ordered SrHf0.5Zr0.5O3 (I4/m), La at the Sr position, on 1 of 8 sublattice sites by revPBE => calculated largest gap near EF 3.885 eV, calculated gap between the highest occupied and lowest unoccupied levels 0.000 eV
Cd2PI (R3m) by HSEsol => calculated largest gap near EF 0.834 eV, calculated gap between the highest occupied and lowest unoccupied levels 0.834 eV
ordered Zn0.5Hg0.5S0.5Te0.5 (Pmm2) by HSEsol => calculated largest gap near EF 0.504 eV, calculated gap between the highest occupied and lowest unoccupied levels 0.504 eV
Al3As2Sb (I-4m2), S at the Sb position, on 1 of 5 sublattice sites by r²SCAN => calculated largest gap near EF 1.624 eV, calculated gap between the highest occupied and lowest unoccupied levels 0.000 eV
ordered ZnS0.8Se0.2 (Cm) by RPBE => calculated largest gap near EF 2.092 eV, calculated gap between the highest occupied and lowest unoccupied levels 2.092 eV
Cd2STe (R3m), neutral Te-on-S antisite, 28-atom cell by HSE => calculated largest gap near EF 1.185 eV, calculated gap between the highest occupied and lowest unoccupied levels 1.185 eV
sphalerite-type cadmium(II) selenide, In at the Cd position, on 1 of 16 sublattice sites by RPBE (remark: doubtful: the moment doesn't fit the electron count, so bands are partly filled on this k-mesh) => calculated largest gap near EF 0.504 eV, calculated gap between the highest occupied and lowest unoccupied levels 0.000 eV; vs measured: undoped CdSe (sphalerite, F-43m): band gap 1.7 eV (300 K, direct)
zinc monosulfide (I-4m2), neutral vacant S site, 32-atom supercell at -1.2% (001) epitaxial strain by PBE0@PBE => calculated largest gap near EF 3.394 eV, calculated gap between the highest occupied and lowest unoccupied levels 3.394 eV; vs measured: undoped ZnS (β, F-43m): band gap 3.66 eV
Ba2Sr2MoRuO8 (Amm2), neutral vacant O site (site 2 of 5), supercell size: 28 atoms by HSE03 => calculated largest gap near EF 0.713 eV, calculated gap between the highest occupied and lowest unoccupied levels 0.713 eV
ordered Bi2S1.5Te1.5 (Cm) by r2SCAN+rVV10 => calculated largest gap near EF 0.401 eV, calculated gap between the highest occupied and lowest unoccupied levels 0.401 eV; vs measured: Bi2S1.5Te1.5 (alloy, R-3m): band gap 0.2 eV (ARPES at 10-80 K)
SnZnS2, two-dimensional crystal by HSE06@PBE => calculated largest gap near EF 2.447 eV, calculated gap between the highest occupied and lowest unoccupied levels 2.447 eV
ordered In0.125Ga0.75Al0.125N (Pm) by HSE => calculated largest gap near EF 2.744 eV, calculated gap between the highest occupied and lowest unoccupied levels 2.744 eV